Computed values

vdW-DF-C09 gives O3Sc2 (space group R-3c, No. 167) a computed E_g of 4.12 eV. Experimentally, O3Sc2 (Ia-3) has a band gap of 5.7 eV.
rev-vdW-DF2 predicts that Mo3S4Se4Ta (space group P3m1, No. 156) (biaxial ε_∥ = +2%, (0001) plane) has a lattice parameter a of 3.336 Å, a unit cell dimension c of 25.06 Å, a ρ of 6.277 g/cm³, an average nearest-neighbor distance of 2.508 Å, a shortest Ta nearest-neighbour distance of 2.583 Å and a largest Ta–ligand distance in the first coordination shell of 2.584 Å.
rev-vdW-DF2 gives AlGa (space group Cm, No. 8) a DOS within ~0.2 eV of E_F of 0.392 states/eV per atom.
PBEsol+D3 gives a sheet of BiInSe3 (+3% biaxial strain in its plane) a computed lowest direct bandgap of 1.332 eV.
PBE gives AlFe2InSc4 (space group Pmmm, No. 47) (biaxial ε_∥ = -2.4%, (010) plane) an average volume per atom of 17.6 Å3/atom.
PBE gives a freestanding sheet of S4SnTi (+1.5% uniaxial strain along the shortest lattice vector) a VBM depth below vacuum of 6.49 eV.
PBE0 predicts that Ba2ScBiO6 (space group P4/mmm) (remark: doubtful: the step to a band edge, which was taken from another method's bands, may not hold here) has a computed lowest direct bandgap of 0.802 eV.
optB88-vdW gives ε-NTi2 (biaxial ε_∥ = -2.4%, (001) plane) a DOS within ~0.2 eV of E_F of 0.510 states/eV per atom.
PBEsol predicts that GeS4Si (space group I-4, No. 82) (biaxial ε_∥ = +2%, (001) plane) has an average volume per atom of 22.9 Å3/atom.
SevenNet-l3i5 (machine-learned potential) gives CdZnO2 (space group P3m1) an average volume per atom of 14.7 Å3/atom.
r2SCAN gives Bi8PSe3 (space group P3m1, No. 156) (remark: doubtful: it includes the strain energy of another functional's geometry) a formation energy of -0.05 eV/atom.
PBEsol gives La2O5Re (space group P4/n, No. 85) a ρ of 7.878 g/cm³, an average nearest-neighbor distance of 2.085 Å, a lattice parameter a of 8.792 Å, a unit cell dimension c of 5.933 Å and a mean La-site bond distance (CN = 8) of 2.518 Å.
PBE predicts that Ga5P4Sb (space group I-4, No. 82) (remark: doubtful: it includes the strain energy of another functional's geometry) has a formation energy of -0.32 eV/atom.
PBE predicts that hexagonal CdSe ((0001)-plane biaxial strain: +1.5%, cell clamped out of plane) has a computed E_g of 0.49 eV. Experiment gives unstrained CdSe (α, P63mc) a band gap of 1.74 eV (298 K).
PBEsol predicts that MoRh3 (space group Pm-3m, No. 221) (constrained to the NbRh3 lattice) has a DOS within ~0.2 eV of E_F of 0.964 states/eV per atom, a mean Fermi speed of 3.786 10⁵ m/s, a G_VRH of 154.3 GPa, a VRH Young's modulus of 387.5 GPa, an elastic stiffness c11 of 426.1 GPa and an elastic stiffness c12 of 183.8 GPa.
PBE predicts that rutile TiO2 (space group P42/mnm) (-1.2% biaxial strain in the (110) plane) has a conduction-band effective mass of 0.85 m_e. Experimentally, unstrained TiO2 (anatase, I41/amd) has an electron mass of 1 m_e (approximate).
SevenNet-0+D3(BJ) (machine-learned potential) gives Hf3S4Se2 (space group Cm, No. 8) (biaxial ε_∥ = -1%, (010) plane) an average volume per atom of 21.8 Å3/atom.
MACE-MPA-0 (machine-learned potential) gives CoCrFeSi (space group F-43m, No. 216) an average volume per atom of 11.0 Å3/atom.
r2SCAN gives CoMgO2 (space group R-3m, No. 166) a computed E_g of 0.73 eV.
AM05 gives NTa (space group P63/mmc, No. 194) an average volume per atom of 10.6 Å3/atom. In experiments on NTa (P63/mmc), the volume is 9.89 Å³/atom (diffraction).
PBEsol gives HfSi2 (space group Fm-3m, No. 225) an average volume per atom of 19.7 Å3/atom. Measurements on HfSi2 (Cmcm) find a volume of 16.23 Å³/atom (diffraction).
PBE gives CGeHfSn (space group P3m1, No. 156) a formation energy of 0.43 eV/atom.
LDA gives SiZr3O8 (space group Pmm2) a computed lowest direct bandgap of 3.024 eV.
PBE gives kesterite Cu2Se4SnZn (-3% [001] uniaxial strain) an average volume per atom of 23.8 Å3/atom. Measurements on unstrained Cu2Se4SnZn (I-42m) find a volume of 22.93 Å³/atom (diffraction).
SCAN gives NiPd (space group P-6m2, No. 187) ((10-10)-plane biaxial strain: +2.25%, cell clamped out of plane) (remark: doubtful: the cells may be in different spin or electronic states, so their differences needn't come from the stated change) a DOS within ~0.2 eV of E_F of 1.947 states/eV per atom, a mean Fermi speed of 2.195 10⁵ m/s, an electron spin polarization in an energy window around E_F of -86.12 % and a maximum spin magnetic moment on a single atom of 0.956 μ_B.
PBE gives CdMnO2 (space group R-3m, No. 166) (biaxial ε_∥ = +2.4%, (0001) plane) a net magnetization of 1.24 μ_B/atom.
PBEsol gives Cs4Se3Si3 (space group Fmm2, No. 42) a DOS within ~0.2 eV of E_F of 0.268 states/eV per atom.
PBE+U gives Au2CoO4Si (space group Pc, No. 7) a maximum spin magnetic moment on a single atom of 2.710 μ_B.
SevenNet-0 (machine-learned potential) predicts that AuCl6Na2Y (space group Fm-3m, No. 225) (remark: without LO-TO splitting) has a top zone-centre optical mode of 301 cm^-1.
MACE-MPA-0 (machine-learned potential) gives GdLuO3 (space group P3m1, No. 156) an elastic stiffness c44 of 74.95 GPa, a VRH Poisson's ratio of 0.388, a longitudinal acoustic velocity (polycrystalline average) of 4.643 km s⁻¹, an aggregate shear-wave velocity V_S of 1.983 km s⁻¹ and an elastic-constant Debye temperature T_D of 280.0 K.
PBEsol gives CaCu5-type LaNi5 (space group P6/mmm, No. 191) ((0001)-plane biaxial strain: +1.6%, cell clamped out of plane) a computed E_g of 0.00 eV. When unstrained LaNi5 (P6/mmm) is measured, the band gap is 0 eV (a metal, no gap).
PBE predicts that IrPtSi2 (space group Pmm2, No. 25) has a min. optical phonon freq. at Γ (imag. as negative) of 95.03 cm^-1.